When a Se_Ni center in rhombohedral Ba3NiO4 [R-3c] (site fraction 1/4) is calculated with DFT (PBEsol), the total spin magnetic moment of the cell is 6 μ_B and the maximum spin magnetic moment on a single atom is 1.236 μ_B.
We ran r²SCAN+D3(BJ)-ATM+SOC on cubic HfPdAgAl(110) surface [F-43m] (film thickness 13.6 Å) and found that its workfunction is 4.3 eV.
We ran r2SCAN meta-GGA on BaLa2Ru6Sb6 [Fmmm] and found that its volume is 23 Å3/atom.
When orthorhombic TlCdSb [Pnma] is calculated with DFT (PBEsol) (remark: doubtful: it relaxed to a cell whose proportions differ from the given one's by over 8%), the DOS within ~0.4 eV of E_F is 0.150 states/eV per atom.
We ran DFT (PBEsol) on an Y_Lu center in trigonal LuAuAl [P31m] (site fraction 1/9) and found that its ΔE_sub is -0.1 eV.
When tetragonal potassium monoxide (K2O) [P42/mnm] is calculated with DFT (PBEsol), the volume is 25 Å3/atom. In experiments on K2O (Fm-3m), the volume is 22.22 Å³/atom (diffraction).
We ran GFN1-xTB (tight binding) on a Hf_Ti center in hexagonal TiMoS4 [P-6m2] (site fraction 1/4) (remark: doubtful: it relaxed to a cell whose proportions differ from the given one's by over 8%) and found that its DOS within ~0.4 eV of E_F is 0.470 states/eV per atom.
We ran HSE06 hybrid DFT on the (110) surface of KBaSb [F-43m] (14.4 Å film) and found that its mean nearest-neighbor separation is 3.494 Å, its extent of the slab's atomic coordinates along the surface normal is 12.19 Å and its minimum atomic pair distance r_min is 3.409 Å.
We ran r2SCAN meta-GGA on monoclinic Sc2AlN3 [P21/m] and found that its volume is 10 Å3/atom.
When the (100) surface of Ba2ThS6 [P42/nmc] (5.5 Å film) is calculated with HISS, the calculated E_gap is 3.4 eV. In experiments on bulk Ba2ThS6 (P42/nmc), the band gap is 2.46 eV (optical measurement).
We ran r2SCAN meta-GGA on rhombohedral Ti2Cr2C3(10-11) surface [R-3m] (film thickness 5.1 Å) (remark: doubtful) and found that its workfunction is 4.4 eV.
We ran DFT (PBEsol) on a Vac_Pt (q = 0) center (next to 8 Pt and 4 Rh) in tetragonal RhPt6Au [P4/mmm] (32 atoms per supercell, pure elements as reference) and found that its formation energy E_f is 1.2 eV.